Simulation summary

According to r2SCAN+rVV10, RbTi(CO3)2 (space group P-4n2) has a formation energy per atom of -1.99 eV atom⁻¹. According to DFT (r2SCAN), TlPO4 (space group I-4) has an average volume per atom of 16.3 Å^3/atom. Experimentally, TlPO4 (Cmcm) has a volume of 12.73 Å³/atom (diffraction). At the DFT (r2SCAN) level, Hf2Ni2Sn (space group P42/mnm) shows a modulus of rigidity of 77 GPa and a Young's modulus of 199 GPa. At the hybrid DFT (HSE06) level, Ra2InO3Cl (space group P4/nmm) shows a theoretical smallest direct gap of 3.46 eV. According to r2SCAN+U, CaMn3B8O16 (space group P1) has a volumetric mass density of 3.79 g/cc and an E_compound − E_competing phases of 41 meV/atom. According to DFT (r2SCAN), TaMnP (space group Pnma) has a formation energy per atom of -0.78 eV atom⁻¹. At the DFT (r2SCAN) level, Ra2BaWO6 (space group R-3) shows an average volume per atom of 17.5 Å^3/atom. At the DFT-PBE level, ReO3 (space group P6/mmm) shows a maximum magnetic moment on an individual atom of 0.13 μ_B, a μ_0M_s of 0.07 T, an absolute DOS spin polarization at EF of 59 % and a FM stabilisation energy against the most favourable competing order of 9 meV per magnetic atom. At the DFT-PBE level, MgTi2B2O (space group Cmmm) shows a formation energy per atom of -1.25 eV atom⁻¹. According to DFT-PBE, LiTaN2 (space group I41/amd) has a formation energy per atom of -1.07 eV atom⁻¹. According to hybrid DFT (HSE06), Rb2LiScF6 (space group Fm-3m) has a theoretical VBM–CBM gap of 9.40 eV. According to r2SCANh, FeF4 (space group P21/c) has a magnetic moment per atom of 0.00 μ_B/atom.